{"compound": "Hg2STe3Zn2", "space_group": "Cm", "method": "r2SCAN+D4", "remark": "doubtful: the gap is so narrow that the bands may be inverted", "directional harmonic mean hole mass ⟨1/mh*⟩⁻¹ [m0]": 0.111}
{"compound": "Ru2NiAl3", "space_group": "P4/mmm", "system": "(110) surface, 8.4 Å film", "method": "DFT-PBEsol", "work function [eV]": 4.9}
{"compound": "intermetallic Mn2CoNi5", "space_group": "P4/mmm", "system": "Ag substitutional on Mn (next to 12 Ni), 1 in 8", "method": "DFT-r2SCAN", "a-axis lattice constant [angstrom]": 3.602, "unit-cell parameter c [angstrom]": 7.043, "mean distance between the dopant and its 12 nearest neighbours [angstrom]": 2.567, "relative variation of the volume per atom [%]": 1.185}
{"compound": "Bi4In8SSe3", "space_group": "C222", "method": "PET-OMat-S (machine-learned potential)", "cell volume per atom [Å^3/atom]": 29}
{"compound": "titanium tantalum silicide TiTaSi", "system": "(100) thin film, about 11 Å thick (on the ordered crystal's own axes)", "method": "DFT-HSE06", "N(E) within ~0.2 eV of EF [states/eV per atom]": 0.534}
{"compound": "silver indium telluride AgInTe2", "space_group": "P21", "experiment": "AgInTe2 (I-42d): volume = 33.02 Å³/atom (diffraction)", "method": "MACE-MPA-0 (machine-learned potential)", "cell volume per atom [Å^3/atom]": 35}
{"compound": "intermetallic V4MoIr5", "space_group": "P4/mmm", "method": "r2SCAN+SOC", "remark": "doubtful: it includes the strain energy of another functional's geometry", "formation energy per atom [eV per atom]": -0.5}
{"compound": "Cu2S2Se2SiZn", "space_group": "Fmm2", "system": "Ga substitutional on Si, 1 in 4", "method": "DFT-r2SCAN", "a-axis lattice constant [angstrom]": 7.516, "unit-cell edge length b [angstrom]": 7.673, "unit-cell parameter c [angstrom]": 10.89, "mean distance between the dopant and its 4 nearest neighbours [angstrom]": 2.343, "relative variation of the volume per atom [%]": 0.873}
{"compound": "intermetallic TaPd6Cu5", "space_group": "Cmmm", "method": "DFT-PBEsol", "bulk modulus B [GPa]": 194}
{"compound": "LiLa2FeO6", "space_group": "R-3", "system": "Ca substituting for La, 1 in 8", "method": "PBEsol+DMFT", "remark": "not the ground state", "maximum dynamically screened moment of a d shell in the paramagnetic state [Bohr magnetons]": 2.772, "maximum equal-time d-shell moment [Bohr magnetons]": 3.057}
{"compound": "YPt2Cu2", "space_group": "I4/mmm", "system": "(100) surface, 7.5 Å film", "method": "HSE12s", "calculated band gap [eV]": 0.0}
{"compound": "nickel antimonide Ni3Sb", "space_group": "Pm-3m", "system": "(111) slab, 8.5 Å film", "method": "PBEsol+DMFT", "maximum dynamically screened moment of a d shell in the paramagnetic state [Bohr magnetons]": 0.161, "maximum equal-time d-shell moment [Bohr magnetons]": 0.998, "mass enhancement factor": 1.628}
{"compound": "yttrium titanium germanide YTiGe", "space_group": "I4/mmm", "system": "neutral Ti on the Y site, 30-atom cell, from the pure elements", "method": "SevenNet-l3i5 (machine-learned potential)", "ΔEf [eV]": 0.7}
{"compound": "intermetallic Pd7Al3 (110)", "space_group": "C2/m", "system": "11.6 Å film", "method": "DFT-HSE06", "remark": "doubtful: it includes the strain energy of another functional's geometry", "γ_surf [J m-2]": 1.7}
{"compound": "intermetallic VNi2Zn (110)", "space_group": "P4/mmm", "system": "9.0 Å film", "method": "HISS", "N(E) within ~0.2 eV of EF [states/eV per atom]": 0.409}
{"compound": "CuAg4Au3Al", "space_group": "Cm", "method": "SG4", "N(E) within ~0.4 eV of EF [states/eV per atom]": 0.293}